| formula | symmetry | experiment | theory | volume [Å³ per atom] |
|---|---|---|---|---|
| CuCo4C4 | P-3m1, no. 164 | - | r2SCAN | 9 |
| Au3Ni | P4/nmm, no. 129 | - | r2SCAN | 16 |
| VCuF3 | P3, no. 143 | - | r2SCAN+U | 12 |
| Bi2SnPd2 | Cmc21, no. 36 | - | r2SCAN+rVV10 | 23 |
| SnMg3P2Se2 | P4/mmm, no. 123 | - | r2SCAN+rVV10 | 20 |
| Mg3Sn | P63/mmc | - | r2SCAN | 22 |
| VAlBeSiO6 | Pna21, no. 33 | - | r2SCAN+U | 9 |
| TaTiLaN4 | Pbca, no. 61 | - | r2SCAN | 12 |
| MoTiNiO6 | Pna21, no. 33 | - | r2SCAN+U | 11 |
| ErEuCe3N5 | Cm, no. 8 | - | r2SCAN | 16 |
| Sc3FeO6 | C2, no. 5 | - | r2SCAN+U | 12 |
| Cu2ZnMnAs2O8 | P21/m, no. 11 | - | r2SCAN+U | 12 |
| Ti2Ge2O5 | C2/m | - | r2SCAN+U | 16 |
| SrRu4Si2 | Cmmm | - | r2SCAN | 16 |
| SnGeO4 | Cmcm | - | r2SCAN+rVV10 | 12 |
| Nb2MnNiCa2Sr2O12 | Cc, no. 9 | - | r2SCAN | 12 |
| TeSeO | P21 | - | r2SCAN+rVV10 | 25 |
| Ni3Bi2S2 | C2/m | volume = 18.28 Å³/atom (diffraction) | r2SCAN | 18 |
| HfMn2C2 | R-3m | - | r2SCAN | 11 |
| Li2Mn2Te3 | P-3m1 | - | r2SCAN+rVV10 | 27 |
| TcCCl7 | P-1, no. 2 | - | r2SCAN+rVV10 | 24 |
| SnCaSr | Pnma, no. 62 | volume = 35.12 Å³/atom (diffraction) | r2SCAN | 35 |
| HfAg2SiO5 | Cmcm, no. 63 | - | r2SCAN | 13 |
| YHfRuO6 | P-31c | - | PBEsol | 13 |
| GeIr2O5 | Pm, no. 6 | - | r2SCAN | 11 |
| cobalt digermanide | Cmce, no. 64 | - | r2SCAN | 14 |
| Ga3AlO6 | R3 | - | r2SCAN | 9 |
| WTaO5 | Pba2, no. 32 | - | r2SCAN+U | 12 |
| SnCo2NiO6 | C2/m, no. 12 | - | r2SCAN+U+rVV10 | 11 |
| Ni2LiO4 spinel | - | - | r2SCAN | 9 |
| ZrGe7 | Imma, no. 74 | - | r2SCAN | 22 |
| GaSc2N3 | R3m, no. 160 | - | r2SCAN | 12 |